Calculated properties

PBE0@PBE predicts that a scheelite zirconium germanate(001) slab (10.7 Å film) has a calculated E<sub>g</sub> of 6.3 eV. HSE06 gives an ordered In<sub>0.5</sub>Ga<sub>0.5</sub>N(11-20) slab in R-3m, #166 (4.7 Å film) a calculated E<sub>g</sub> of 0.0 eV. Experimentally, In0.5Ga0.5N (alloy, wurtzite, P63mc) has a band gap of 1.75 eV (film, 295 K, optical absorption). HSE06@PBE predicts that a silver carbonate(001) slab in P2<sub>1</sub>/m, #11 (9.8 Å film) has a calculated E<sub>g</sub> of 2.4 eV. In the lab, bulk Ag2CO3 (monoclinic, P21/m) shows a band gap of 2.5 eV. HSE06@PBE predicts that a nanosheet of aluminum oxychloride in Pmmn, #59 (1 layer) has a calculated E<sub>g</sub> of 7.5 eV. PBE0@PBE gives a ferroelectric orthorhombic hafnium oxide(100) slab (10.4 Å film) a calculated E<sub>g</sub> of 6.7 eV. In the lab, bulk HfO2 (phase not stated) shows a band gap of 5.93 eV. r2SCAN gives the (100) surface of Mo2Re in Fmmm (6.2 Å film) a calculated E<sub>g</sub> of 0.0 eV. Measurements on bulk Mo2Re (phase not stated) find a band gap of 0 eV (a metal, no gap). PBEsol gives the (100) surface of MoSi2-type Ti2Pd in I4/mmm (4.6 Å film) a calculated E<sub>g</sub> of 0.0 eV. GW (G₀W₀@PBEsol) gives InAlO<sub>3</sub> in R32, #155 a calculated E<sub>g</sub> of 4.3 eV. HSE06@PBE gives a nanosheet of ordered W<sub>0.25</sub>Mo<sub>0.75</sub>S<sub>0.25</sub>Se<sub>1.75</sub> in Cm, #8 (1 layer) a calculated E<sub>g</sub> of 2.0 eV. LDA gives hexagonal MnFeP in P-62m, #189 a calculated E<sub>g</sub> of 0.0 eV. LDA predicts that the (010) surface of Ta2O5 in Cmmm (19.5 Å film) has a calculated E<sub>g</sub> of 0.8 eV. When Ta2O5 (phase not stated) is measured, the band gap is 4.0 eV (n-type). r2SCAN+rVV10 predicts that Bi<sub>4</sub>AsTe<sub>2</sub>Se<sub>2</sub>Br in Cm, #8 has a calculated E<sub>g</sub> of 0.4 eV. HSE06@PBE gives a nanosheet of Hf<sub>2</sub>ZrS<sub>6</sub> in C2/m, #12 (1 layer) a calculated E<sub>g</sub> of 2.1 eV. PBEsol predicts that ordered Ge<sub>0.5</sub>Sn<sub>0.5</sub>O in Cm, #8 has a calculated E<sub>g</sub> of 0.5 eV. r2SCAN+D3(BJ) gives an ordered Mg<sub>0.5</sub>Zn<sub>0.5</sub>O(010) slab in C2/m, #12 (7.5 Å film) a calculated E<sub>g</sub> of 1.4 eV. When Mg0.5Zn0.5O (alloy) is measured, the band gap is 4.5 eV (film, metastable solid solution). PBE+D3 predicts that Mg4SiGe in P4/mmm (remark: doubtful: the gap is so narrow that the bands may be crossed or inverted) has a calculated E<sub>g</sub> of 0.1 eV.